DFT results

- Cr4OTe3Cl4 (No. 25): DFT-r2SCAN magnetic moment per atom 1.07 μB per atom
- TiNb3Co8 (No. 115): DFT (LDA) magnetic moment per atom 0.04 μB per atom
- Ag5FeF8 (No. 166): DFT-r2SCAN magnetic moment per atom 0.36 μB per atom
- NiWO4 (P2/c), -0.75% biaxial strain in the (001) plane: DFT-PBE magnetic moment per atom 0.33 μB per atom
- Cs2MnFeS4 (No. 44): DFT-PBE (remark: not the ground state) magnetic moment per atom 0.53 μB per atom
- Fe2Co3Pt (No. 65), -1% (001) biaxial strain: DFT-PBE magnetic moment per atom 1.85 μB per atom
- FePtNi2 (No. 51), [100] axis strained uniaxially by +2.4%: DFT-PBEsol magnetic moment per atom 1.18 μB per atom
- KCrSe2 (No. 160): DFT (LDA) magnetic moment per atom 0.75 μB per atom; vs experiment: KCrSe2 (R-3m): saturation moment per atom 0.6825 μB (in a saturating field, 2 K, vibrating-sample magnetometry)
- LiErSe2 (R-3m), -1.2% biaxial strain in the (0001) plane: DFT-r2SCAN magnetic moment per atom 0.75 μB per atom
- VS2, 2D sheet: DFT-r2SCAN magnetic moment per atom 0.29 μB per atom
- CoAg (Cmmm): DFT-PBEsol magnetic moment per atom 0.89 μB per atom
- ScFeTe3 (Pm-3m): AM05 (remark: doubtful) magnetic moment per atom 0.52 μB per atom
- FeTl2F8 (No. 14): DFT-r2SCAN magnetic moment per atom 0.43 μB per atom
- CoCu (P3m1): DFT-r2SCAN magnetic moment per atom 0.89 μB per atom
- ordered W0.5Mo0.5VO5, 2D sheet: DFT-PBE magnetic moment per atom 0.14 μB per atom
- L10 FeNi (No. 123): DFT-r2SCAN magnetic moment per atom 1.73 μB per atom; vs experiment: Fe0.5Ni0.5 (alloy, Fm-3m): saturation moment per atom 1.69 μB (experimental value quoted from Swartzendruber et al.)
- CoZnOS (P3m1), +2.4% biaxial strain in the (0001) plane, other dimensions held: DFT-PBE magnetic moment per atom 0.75 μB per atom
- ScLaBiFeO6 (No. 146): DFT-HSE06 magnetic moment per atom 0.50 μB per atom
- TiBiFe2O6 (No. 146): r2SCAN+rVV10 (remark: not the ground state) magnetic moment per atom 0.90 μB per atom
- CdCoSeTe (No. 8): DFT-PBE magnetic moment per atom 0.00 μB per atom
- Sr2AuMnGe2 (No. 62): DFT-PBE magnetic moment per atom 0.00 μB per atom
- BiFeO3 (R3c), +0.5% biaxial strain in the (0001) plane: revTPSS (remark: not the ground state) magnetic moment per atom 0.67 μB per atom; vs experiment: BiFeO3 (perovskite): saturation moment per atom 0.01 μB (in a saturating field, 5 K, weak ferromagnetism of canted antiferromagnet, epitaxial film, SQUID magnetometry)
- CoNiSi2 (No. 25): WC magnetic moment per atom 0.07 μB per atom
- Hf4CrN5 (I4/m), -3% biaxial strain in the (001) plane, other dimensions held: DFT-PBEsol magnetic moment per atom 0.17 μB per atom